Computed values

Experiment gives PbF2 (Fm-3m) a longitudinal speed of sound of 3.43 km/s (fluorite, polycrystal), a transverse speed of sound of 1.717 km/s (fluorite, single crystal, 300 K, Hill average of single-crystal constants, ultrasonic pulse) and a Debye temperature of 225 K (cubic, single crystal). PbF2 in Fm-3m was studied in optB86b-vdW, where its speed of sound for longitudinal waves equals 3.64 km s⁻¹, its transverse sound speed cT equals 1.71 km s⁻¹ and its θD equals 221 K.
Fe2Ca3Si3O12 in Ia-3d was studied in r2SCAN0 (remark: in its own antiferromagnetic order), where its magnetic moment per atom equals 0.00 μB per atom.
Within OFR2, monoclinic Cu2GeS3 in Cc is found to have a polycrystalline shear modulus G of 34.8 GPa, an isotropic modulus of elasticity E of 91.4 GPa, an isotropic Poisson ratio ν of 0.313, an elastic stiffness c11 of 141 GPa, an elastic stiffness c12 of 57.4 GPa and an elastic stiffness c13 of 49.3 GPa.
SnCu2Tl2S4 in Ibam was studied in r²SCAN, where its heat of formation equals -0.42 eV per atom.
Experimentally, Rh3Hf (Pm-3m) has a Debye temperature of 400 K (calorimetric, annealed 3 h at 1700 C). L12 Rh3Hf was studied in revPBE+D3, where its speed of sound for longitudinal waves equals 5.54 km s⁻¹, its transverse sound speed cT equals 3.12 km s⁻¹ and its θD equals 417 K.
In experiments on Tl4PbTe3 (I4/mcm), a = 8.849, c = 13.059 Å (diffraction). Within B3LYP, Tl4PbTe3 in I4/mcm is found to have a lattice parameter a of 9.200 Å and a lattice parameter c of 13.969 Å.
As measured, Na3Sn2ClF6 (R-3c) has a = 5.741, c = 43.503 Å (296 K, X-ray diffraction). Na3Sn2ClF6 in R-3c was studied in BLYP, where its lattice parameter a equals 5.888 Å and its lattice parameter c equals 46.869 Å.
In the lab, PtCaO3 (Cmcm) shows a = 3.126, b = 9.92, c = 7.351 Å (on the paper's own axes). post-perovskite PtCaO3 was studied in LDA, where its lattice parameter a equals 3.110 Å, its cell length b equals 9.697 Å and its lattice parameter c equals 7.241 Å.
Within QSGW with the vertex, α-Ge (on the r2SCAN structure) is found to have a computed bandgap energy of 0.88 eV.
Experiment gives SnGa4Ba4Se12 (P-421c) a band gap of 2.16 eV (tetragonal). Within HSEsol, SnGa4Ba4Se12 in P-421c is found to have a computed direct band gap of 2.41 eV.
Experimentally, K2MgC2O6 (R-3m) has a bulk modulus of 57 GPa (single crystal, synchrotron single-crystal XRD in a diamond-anvil cell). Within BLYP, Reuss's bound, as under hydrostatic pressure, K2MgC2O6 in R-3m is found to have a K0 of 38 GPa.
When BaSn5 (P6/mmm) is measured, a = 5.368, c = 7.097 Å (hexagonal, AlB2-derived variant, 300 K, powder x-ray diffraction with Si internal standard). Within vdW-DF2, BaSn5 in P6/mmm is found to have a lattice parameter a of 5.691 Å and a lattice parameter c of 7.454 Å.
Experiment gives Cr3B4 (Immm) a volume of 8.20 Å³/atom (diffraction). Cr3B4 in Immm was studied in r2SCAN+D3, where its V/N equals 7.9 Å^3/atom.
Measurements on FeBr2 (P-3m1) find a saturation moment per atom of 1.416 μB (in a saturating field, 4.2 K, magnetization above the metamagnetic transition at 3.15 T). Within r2SCAN+rVV10, FeBr2 in P-3m1 (remark: in its own antiferromagnetic order) is found to have a magnetic moment per atom of 0.00 μB per atom.
In experiments on PtCu3 (Pm-3m), the formation enthalpy is -43.19 kJ/mol (powder, direct synthesis calorimetry). Within HSE06+D3, PtCu3 in Pm-3m is found to have a heat of formation of -0.17 eV per atom.
Cd4P2I3 in Pbca was studied in HSE06, corrected for spin-orbit coupling, where its computed direct band gap equals 2.25 eV.
When ThS (Fm-3m) is measured, the volume is 22.80 Å³/atom (diffraction). Within MS2, NaCl-type ThS is found to have a V/N of 22.9 Å^3/atom.
BiPdGd in F-43m was studied in r2SCAN0, where its heat of formation equals -1.21 eV per atom.
Measurements on ZnGeAs2 (I-42d) find a Debye temperature of 263 K (from elastic constants). Within r2SCAN0, chalcopyrite ZnGeAs2 in I-42d is found to have a θD of 349 K.
Measurements on AlP (F-43m) find a bulk modulus of 95 GPa. cubic AlP was studied in LDA, where its K0 equals 90 GPa.
Within BLYP, PbFeO4B in Pnma is found to have a Fe spin moment of 3.51 μ_B.
When CuBr (F-43m) is measured, the bulk modulus is 36.6 GPa (powder, high-pressure neutron diffraction). Within PBE+D3, gamma-CuBr is found to have a K0 of 51 GPa.
Bi7O5F11 in C2 was studied in GGA-PBEsol, where its heat of formation equals -2.06 eV per atom.
RbH3Se2O6 in P212121 was studied in GGA-PBE, where its heat of formation equals -1.05 eV per atom.
Within LDA, cubic BaZrO3 in Pm-3m (remark: the highest of several) is found to have a LO(Γ) frequency of 714 1/cm.
Experimentally, OsS2 (Pa-3) has a formation enthalpy of -147 kJ/mol, or -0.507 eV per atom. Within PET-OMATPES (a learned potential that was trained on r2SCAN), at its own relaxed structure and not DFT's, pyrite-type OsS2 in Pa-3 is found to have a heat of formation of -0.49 eV per atom.
In experiments on K2Te (Fm-3m), a = 8.168 Å (antifluorite). K2Te in Fm-3m was studied in AM05, where its lattice parameter a equals 8.178 Å.
Experiment gives WNiBa2O6 (Fm-3m) a = 8.067 Å (powder XRD). Within LDA, double perovskite WNiBa2O6 is found to have a lattice parameter a of 7.917 Å.
Within B3LYP, Mn2BaP2 in I4/mmm is found to have a computed direct band gap of 1.82 eV.
CrVO4-type VInO4 was studied in HSE06+D3, where its heat of formation equals -2.09 eV per atom.
Within HSE06+D3, In2Na2GeSe6 in Cc is found to have a heat of formation of -0.79 eV per atom.
Within r2SCAN+D3, SiP2O7 in Pa-3 (remark: the highest of several) is found to have a LO(Γ) frequency of 1353 1/cm.